* MoTe2 in P-6m2, +3% biaxial strain in the (0001) plane, other dimensions held: RS-DDH calculated smallest direct gap 1.170 eV; vs measured: unstrained MoTe2 (P63/mmc): smallest direct gap = 1.06 eV (spectroscopic ellipsometry)
* BaIn2SnO6 in R3: HISS calculated smallest direct gap 3.711 eV